First-principles data

r²SCAN gives RbAl2PS6 [I4cm] a formation energy of -1.04 eV/atom. HSE predicts that monoclinic BiHf<sub>2</sub>O<sub>3</sub>F<sub>5</sub> [Cm, monoclinic] has a formation energy of -3.12 eV/atom. GGA-PBE predicts that corundum-type Tl<sub>2</sub>O<sub>3</sub> (spin-unpolarized) has a formation energy of -0.61 eV/atom. When Tl2O3 (Mn2O3 type (D5_3), Ia-3) is measured, the formation enthalpy is -394.6 kJ/mol, or -0.818 eV/atom (298 K). r²SCAN gives orthorhombic AgPt<sub>3</sub>O<sub>6</sub> [Cmmm, orthorhombic] a formation energy of -0.58 eV/atom. GGA-PBE predicts that trigonal RbAu<sub>3</sub>Se<sub>2</sub> [P-3m1, trigonal] has a formation energy of -0.46 eV/atom. r2SCAN+rVV10 gives monoclinic MgV<sub>4</sub>O<sub>6</sub> [C2/m, monoclinic] a formation energy of -2.62 eV/atom. r2SCAN+rVV10 predicts that monoclinic Ag<sub>3</sub>CuF<sub>6</sub> [P2<sub>1</sub>/c, monoclinic] has a formation energy of -1.43 eV/atom. HSE06+D3 gives tetragonal BaPbI<sub>2</sub>F<sub>2</sub> [P4/nmm, tetragonal] a formation energy of -2.35 eV/atom. r2SCAN+U gives rhombohedral Li<sub>3</sub>Fe<sub>5</sub>O<sub>12</sub> [R3, rhombohedral] a formation energy of -1.46 eV/atom. r²SCAN gives hexagonal SrHgSn [P6<sub>3</sub>mc, hexagonal] a formation energy of -0.64 eV/atom. r²SCAN gives rhombohedral TiCoBe<sub>2</sub> [R-3m, rhombohedral] a formation energy of -0.25 eV/atom. r2SCAN+rVV10 gives trigonal RbBeCl<sub>3</sub> [P3<sub>1</sub>, trigonal] a formation energy of -1.97 eV/atom. GGA-PBE gives hexagonal HoVB<sub>4</sub> [P6/mmm, hexagonal] a formation energy of -0.70 eV/atom. r²SCAN gives Ag2BaSnSe4 [I222] a formation energy of -0.88 eV/atom. GGA-PBE predicts that C15 LaRu<sub>2</sub> [Fd-3m, cubic] has a formation energy of -0.09 eV/atom. HSE gives cubic NaMgF<sub>3</sub> [Pm-3m, cubic] a formation energy of -3.33 eV/atom. Experimentally, NaMgF3 (Pnma) has a formation enthalpy of -1716 kJ/mol, or -3.557 eV/atom (298 K). r²SCAN predicts that hexagonal Hf<sub>2</sub>CuAl<sub>3</sub> [P6<sub>3</sub>/mmc, hexagonal] has a formation energy of -0.50 eV/atom. r²SCAN gives rhombohedral CaY<sub>3</sub>H<sub>6</sub> [R-3m, rhombohedral] a formation energy of -0.69 eV/atom. vdW-DF-cx gives cubic MgCl<sub>2</sub> [Fm-3m, cubic] a formation energy of -1.75 eV/atom. As measured, MgCl2 (chlormagnesite, R-3m) has a formation enthalpy of -641.3 kJ/mol (298.15 K). r²SCAN gives orthorhombic Zr<sub>4</sub>TiSn<sub>2</sub>Sb<sub>2</sub> [C222<sub>1</sub>, orthorhombic] a formation energy of -0.66 eV/atom. rev-vdW-DF2 gives tetragonal AgAuCl<sub>4</sub> [P4/mbm, tetragonal] a formation energy of -0.42 eV/atom. GGA-PBEsol gives ZrSi [Pnma] a formation energy of -1.02 eV/atom. In the lab, ZrSi (phase not stated) shows a formation enthalpy of -154.81 kJ/mol (298 K). r2SCAN+U predicts that orthorhombic FeOF [Pbca, orthorhombic] has a formation energy of -2.12 eV/atom. r²SCAN gives hexagonal Au<sub>2</sub>SnBi [P-6m2, hexagonal] a formation energy of -0.06 eV/atom.